Computed values

## Na2ScPS4 (P2/m, #10)
DFT-LDA results
volume: 18 Å³ per atom

## K2Li2SnTe4 (Fmm2), +3.6% biaxial strain in the (001) plane
MACE-MPA-0+D3(BJ) (machine-learned potential) results
volume: 33 Å³ per atom

## Y3Rh2Ag (P4/mmm, #123)
SOGGA results
volume: 20 Å³ per atom

## Ti2WAl5 (Pmm2, #25)
DFT (PBEsol) results
lowest optical phonon at the zone centre (negative if imaginary): 145.2 cm⁻¹
electron-phonon coupling constant λ: 0.446
electrons' mean free path at 300 K: 4.837 nm

## TaCu2In (Fm-3m, #225)
vdW-DF3-opt1 results
calculated band gap: 0.0 eV

## SrIr2O6 (P-31m), +5.4% shear strain between [11-20] and [1-100]
DFT (r2SCAN) results
remark: doubtful
lowest optical phonon at the zone centre (negative if imaginary): -124.5 cm⁻¹

## Co8N (Fm-3m, #225), +1.5% [001]/[110] shear strain
DFT (r2SCAN) results
net moment: 1.5 μB per atom

## ZnSnBi2 (I-42d, #122)
DFT (r2SCAN) results
energy of formation: 0.0 eV per atom

## CeNiAs (P63/mmc, #194)
DFT (PBEsol) results
density of states within about 0.2 eV of the Fermi level: 2.111 states/eV per atom
spin polarisation near the Fermi level: 54.73 %
shear modulus (Hill average): 53.83 GPa
Young's modulus (Hill average): 139.8 GPa
elastic constant C11: 205.6 GPa
elastic constant C12: 112.7 GPa

## CsBrF6 (R-3m, #166), biaxially strained by +0.75% in the (11-20) plane
DFT-LDA results
volume: 16 Å³ per atom
expt.: unstrained CsBrF6 (R-3): volume 17.48 Å³/atom (diffraction)

## SrCu2 (Fd-3m, #227)
SevenNet-l3i5 (machine-learned potential) results
lowest optical phonon at the zone centre (negative if imaginary): 71.33 cm⁻¹

## In3AlAs2Sb2 (Cmm2)
DFT (r2SCAN) results
volume: 30 Å³ per atom

## RbKMgH4 (I4mm), at 15 GPa
DFT (PBEsol) results
calculated smallest direct gap: 3.573 eV

## BaSr2CoSi2O8 (P-3m1, #164)
CAM-B3LYP results
remark: doubtful: the result may have an error that comes from the set-up or the analysis
volume: 13 Å³ per atom

## CdZn3Te4 (P-4m2, #115)
r2SCAN+D4 results
static permittivity: 10

## GeC (R-3m, #166)
PBEsol on HSE06 bands + SOC results
remark: doubtful
electron mobility at 300 K (mean over directions): 499.3 cm²/(V s)
electron mobility at 300 K (along c): 649.0 cm²/(V s)
electron mobility at 300 K (in the strained plane, on average): 536.7 cm²/(V s)
hole mobility at 300 K (mean over directions): 562.1 cm²/(V s)
hole mobility at 300 K (in the basal plane): 787.3 cm²/(V s)
hole mobility at 300 K (along c): 111.7 cm²/(V s)